Simulation summary

Crystal  Symmetry  System  Method  Result  measured
elemental selenium  No. 12  -  AK13  theoretical minimum direct band gap 1.248 eV  Se (P3221): smallest direct gap 1.95 eV (at an unstated temperature)
wurtzite AlN  P63mc  -2.4% biaxial strain in the (10-10) plane  MEAM (force field)  V/N 10.3 Å³ per atom  unstrained AlN (P63mc): volume 10.43 Å³/atom (diffraction)
Cu₃TiSc₂  No. 65  -  HSE06  DOS within ~0.2 eV of EF 0.499 states/eV per atom; near-EF spin polarization -10.58 %; highest spin magnetic moment among all atomic sites 1.366 μB  -
WIn₂O₆  No. 162  -  LAK  reciprocal of the direction-averaged inverse hole effective mass 1.152 m_0  -